Calculated properties

crystal	space group	case	method	remark	E_form [eV per atom]	observed
ordered WSi0.5Ge1.5	Amm2	-	LDA	doubtful: it includes the strain energy of another functional's geometry	-0.09	-
TiAl3-type TaPd3	-	-	PBE	-	-0.48	formation enthalpy = -144.4 kJ/mol, or -0.3742 eV/atom (direct synthesis calorimetry at 1473 K)
In3Sn	Fm-3m	-	PBEsol	-	0.00	-
ordered Ge0.5Si0.5O2	Pmn21	-	LDA	-	-2.57	-
1T-TiSe2	P-3m1	-	rev-vdW-DF2	-	-1.15	-
NbV2Si6	C222	-	PET-OMAD-S (machine-learned potential)	-	-0.59	-
Na6ZnSe3S	P63mc	-	LDA	doubtful: it includes the strain energy of another functional's geometry	-1.04	-
Bi4Sb2Te9	-	two-dimensional (2D) nanosheet	vdW-DF-C09	doubtful: it includes the strain energy of another functional's geometry	-0.11	-
Ag2Cu2Al	R3m	-	MACE-MPA-0 (machine-learned potential)	-	0.03	-
ScGa3O6	R3	-	AM05	-	-2.26	-
HfTiN2Cl2	Pmm2	-	MACE-MPA-0 (machine-learned potential)	doubtful: it includes the strain energy of another functional's geometry	-1.76	-
BaSrTi2O6	Amm2	-	PBEsol	doubtful: it includes the strain energy of another functional's geometry	-3.23	-